IrOTe [P3m1]
functional: r2SCAN+rVV10
density of states within about 0.2 eV of the Fermi energy: 0.977 states/eV per atom
avg. Fermi velocity vF: 2.460 10⁵ m/s

Ti2NbN3 [Immm], +0.75% biaxial strain in the (001) plane
functional: DFT-r2SCAN
density of states within about 0.2 eV of the Fermi energy: 0.411 states/eV per atom
strain energy: 1.815 meV/atom
average of the two in-plane principal stresses (tension taken as positive): 4.189 GPa

orthorhombic Zr2SnHfO6S2 [Fmm2, No. 42]
functional: DFT-PBE
remark: doubtful: it includes the strain energy of another functional's geometry
ΔEf: -2.45 eV atom⁻¹

β-HgCu2I4, +1.2% biaxial strain in the (100) plane
functional: DFT-r2SCAN
calculated lowest direct band-gap energy E_dir: 0.848 eV
experiment: HgCu2I4 (I-42m): band gap = 1.96 eV (film, optical measurement)

monoclinic Al2GaInSb4 [Cm, No. 8]
functional: PET-MAD-S 1.6 (machine-learned potential)
G_VRH: 25.02 GPa
Young's modulus (Voigt–Reuss–Hill average): 63.93 GPa
polycrystalline Poisson's ratio ν (Hill average): 0.277
Vickers hardness (empirical model): 3.779 GPa
longitudinal sound speed in the polycrystalline material: 4.064 km s⁻¹
vt (polycrystal): 2.256 km s⁻¹

tetragonal SnCsClIBr [P4/mmm, No. 123], +2.4% uniaxial strain along [100]
functional: DFT-r2SCAN
calculated lowest direct band-gap energy E_dir: 0.401 eV

zinc-blende SiGe [F-43m], +1.2% biaxial strain in the (110) plane
functional: PBE+rVV10L
remark: without LO-TO splitting
ω_max(Γ): 397 1/cm
experiment: Si0.5Ge0.5 (diamond-type random alloy, Fd-3m): highest zone-centre phonon = 490 cm⁻¹ (film, 300 K, Raman scattering)

VRu2NiSi2 [Pmc21]
functional: SevenNet-0 (machine-learned potential)
ΔEf: -0.53 eV atom⁻¹

cubic TiHfSr2O6 [Fm-3m, No. 225], +0.8% biaxial strain in the (001) plane
functional: DFT-PBEsol
reciprocal of the direction-averaged inverse hole effective mass: 1.192 m_0
strain energy: 1.809 meV/atom
average of the two in-plane principal stresses (tension taken as positive): 3.061 GPa

Al4As3P [P-43m]
functional: SCAN
bulk modulus: 78 GPa

6H-SiC [P6_3mc, No. 186], +3% biaxial strain in the (0001) plane
functional: GLLB-SC
reciprocal of the direction-averaged inverse hole effective mass: 0.515 m_0
experiment: SiC (6H, P63mc): hole mass = 1 m_e (p-type, Hall measurements)

W4CrN5 [I4/m], at 3 GPa
functional: vdW-DF2
remark: doubtful
near-EF spin polarization: 20.51 %

cubic HgCo3C [Pm-3m, No. 221]
functional: revPBE
net magnetization: 0.28 μ_B/atom

AlScO3 perovskite
functional: DFT-PBE
calculated VBM–CBM gap: 4.60 eV

wurtzite InSb, +1.6% biaxial strain in the (0001) plane, other dimensions held
functional: DFT-PBE
remark: without LO-TO splitting
ω_max(Γ): 158 1/cm
experiment: unstrained InSb (F-43m): highest zone-centre phonon = 179.5 cm⁻¹ (300 K, THz-TDS and far-FTIR reflectivity)

Fe2PtPd [P4/mmm], spins alternating (001) planes
functional: DFT-PBE
net magnetization: 0.00 μ_B/atom